According to r2SCAN+SOC, the (100) In<sub>2</sub>AlAs<sub>2</sub>Sb surface (I-4m2) (10.8 Å thick film) has a VBM depth below vacuum of 4.84 eV.
According to r2SCAN, the (110) Ti<sub>3</sub>MoPt surface (Cmcm) (8.5 Å thick film) has a surface energy γ of 2.45 J/m^2.
According to r2SCAN, Rh at the Ti position (RhTi) (site 1 of 2) in γ-trititanium pentoxide (substituted fraction x = 1/12) has a cell length a of 10.13 Å, a b lattice parameter of 5.075 Å, a c-axis length of 7.187 Å, an average of the 6 shortest interatomic distances from the doping site of 2.220 Å and a change in cell volume per atom of 0.869 %.
According to BEEF-vdW, Zn3Al3Ga2 (R-3m) (remark: doubtful) has an elastic constant C<sub>11</sub> of 55.21 GPa, an elastic constant C<sub>13</sub> of 69.65 GPa, an elastic constant C<sub>33</sub> of 77.35 GPa and an elastic constant C<sub>44</sub> of 10.62 GPa.
At the HSE06 level, As at the P position (AsP) (next to 4 N) in P<sub>4</sub>N<sub>6</sub>O (Pnnm) (substituted fraction x = 1/16) shows an energy of substitution of 3.18 eV.
According to HSE06, Pt<sub>2</sub>Ni<sub>4</sub>Al<sub>5</sub>Ga (I4mm) (far configuration) has an electronic density of states near the Fermi level (within about 0.4 eV) of 0.301 states/eV per atom.
According to HSE06, the (110) surface of SrCa2Au (P4mm) (8.0 Å film) (remark: doubtful: it includes the strain energy of another functional's geometry) has a surface energy γ of 0.46 J/m^2.
According to r2SCAN, the (110) surface of Y5RhAu4 (P4/mmm) (10.0 Å film) has a work function φ of 3.35 eV.
According to r2SCAN+rVV10, A15 niobium-germanium has an electronic density of states near the Fermi level (within about 0.4 eV) of 1.040 states/eV per atom.
At the MVS level, the (100) NbSiC<sub>2</sub> surface (Pmn2<sub>1</sub>) (6.3 Å thick film) shows a conduction band minimum below the vacuum level of 4.11 eV.
At the r2SCAN level, the (11-20) MgCd<sub>2</sub>HgTe<sub>4</sub> surface (P3m1) (11.5 Å thick film) shows a calculated energy band gap of 1.62 eV.
At the MACE-MPA-0 (machine-learned potential) level, KInSe (Cmcm) shows an average volume per atom of 33.0 Å^3/atom.
According to SevenNet-l3i5 (machine-learned potential), a neutral I vacancy in K5PdO2I (P4/mmm) (36-atom cell, from the pure elements) has a formation energy E<sub>f</sub> of 3.54 eV.
At the LDA level, Cu2CrS4 (P-42m) shows an average volume per atom of 18.5 Å^3/atom.
According to r2SCAN, a neutral La-site vacancy (VLa) (next to 1 Ni and 6 Pt) in La<sub>4</sub>Pt<sub>3</sub>Ni (Pmm2) (supercell size: 32 atoms) has an electronic density of states near the Fermi level (within about 0.4 eV) of 0.685 states/eV per atom.
Measurements on ZnSiP2 (I-42d) find a band gap of 2.1 eV (chalcopyrite, earlier experiments on single crystals). At the HSE06 level, chalcopyrite zinc silicon phosphide shows a calculated largest eigenvalue gap in the neighborhood of the Fermi level of 1.995 eV and a calculated highest occupied to lowest unoccupied eigenvalue gap of 1.995 eV.